In experiments on Ta2O5 (Amm2), the band gap is 4.0 eV (powder, diffuse reflectance). In experiments on Ta2O5 (phase not stated), the density is 8.2 g/cm³ (given as specific gravity). With hybrid DFT (HSE06), we obtain for orthorhombic Ta2O5 in Pmmn a calculated minimum direct band gap of 4.58 eV, a crystallographic density Dx of 7.61 g cm⁻³ and a ΔE vs. competing phases of -114 meV atom⁻¹.

With ensemble Monte Carlo (on r2SCAN's valleys corrected by HSE06), we obtain for tetragonal MgIn2GeP4 in I-42m (bands: hse06, direction: fastest, kelvin: 300, field: 100, length: 50) a mean electron velocity over the first 50 nm of travel (E = 100 kV/cm) of 1.69 10⁷ cm/s and a Monte Carlo electron mobility along the field of 2100 cm²/Vs.

Calculations on rhombohedral CaGa2Si2As2 in R-3m (wavelength: 850, thickness: 1000, diameter: 20, bias: 1, gap: HSE06, bands: hse06) with AMSET (on HSE06's bands) yield an electron drift mobility in the photodiode of 344.4 cm²/Vs and a photodiode hole mobility μh of 677.9 cm²/Vs.

Experimentally, Al2SiO5 (P-1) has a thermal conductivity of 14.2 W/(m K) (kyanite, polycrystal, 298 K). With hybrid DFT (HSE06), we obtain for kyanite (Al2SiO5) in P-1 (temperature: 300) a HSE06 BTE lattice thermal conductivity κL in the best-conducting direction at 300 K of 25.31 W/mK, a direction-averaged LTC in the isotopically pure limit at 300 K (phonon BTE at the HSE06 level) of 22.10 W/mK, a relative contribution of four-phonon processes to the scattering of heat-carrying modes at 300 K, from the Boltzmann transport equation with HSE06 of 2.1 %, a MFP below which phonons contribute 50% of κ_lat at 300 K (HSE06, BTE) of 81.7 nm, a HSE06 lattice thermal conductivity in the a direction at 300 K from the phonon BTE of 20.42 W/mK and a κL along b at 300 K (BTE, HSE06) of 22.88 W/mK.

Calculations on orthorhombic RbBeAlAsP in Imm2 (temperature: 300) with Boltzmann equation in PET-MAD, on a structure that the potential relaxed and DFT didn't yield a directionally averaged lattice contribution to the thermal conductivity at 300 K (MLFF + BTE) of 3.45 W/mK, a κph at 300 K along the most thermally conductive direction, from the BTE using a machine learning potential (MLP) of 4.75 W/mK, a smallest eigenvalue of κ_lat (ML potential, phonon BTE, T = 300 K) of 1.52 W/mK, a max-to-min anisotropy ratio of the phonon thermal conductivity at 300 K from BTE calculations with a machine-learned force field of 3.13, a mean phonon thermal conductivity κph at 300 K for isotopically pure material (Boltzmann transport, machine-learned force field) of 3.46 W/mK and a mean ratio of phonon linewidth to phonon frequency at 300 K from the Boltzmann equation with MLIP force constants of 2.49 %.

With r2SCAN+rVV10, we obtain for orthorhombic SbSe in Cmce a ΔE vs. competing phases of 5 meV atom⁻¹.

Calculations on Pb2FeOsO6 in Imma with hybrid DFT (HSE06) (remark: the magnetic order is undecided) yield a maximum local magnetic moment of 3.95 Bohr magnetons, a saturation magnetization of 0.00 T and a FM stabilisation energy against the most favourable competing order of -30 meV per magnetic atom.

Calculations on Cs3VTe4 in Pnma with r2SCAN+rVV10 yield an average volume per atom of 44.0 Å3/atom.

With r2SCAN+DMFT at 600 K with a fixed double counting, we obtain for tetragonal Sm2MnN2 in I4/mmm (double counting: fixed, bands: r2scan, kelvin: 600) a relative change in ρ at one-tenth of the assumed scattering rate of 30 %, a paramagnetic-state power factor at 600 K from dynamical mean-field theory of 0.0 μW/(cm K²) and an electronic thermal conductivity κe in the paramagnetic state at 600 K from DMFT of 8.0 W/mK.

Calculations on Zn11SiSb9As in P1 (temperature: 600, bands: hse06, carriers: holes, doping: 19) with strained cells' stresses (r2SCAN) yield a longitudinal modulus M passed to AMSET of 108 GPa.

In the lab, GeSe (Pnma) shows a formation enthalpy of -50.3 kJ/mol (298.15 K, fluorine combustion calorimetry). Calculations on orthorhombic GeSe in Pmc2_1 with optB86b-vdW yield a formation energy per atom of -0.24 eV per atom.

Calculations on the (0001) face of trigonal CaScAsF2 in P3m1 with DFT (r2SCAN) (remark: may be polar) yield a surface energy of 0.62 J m-2.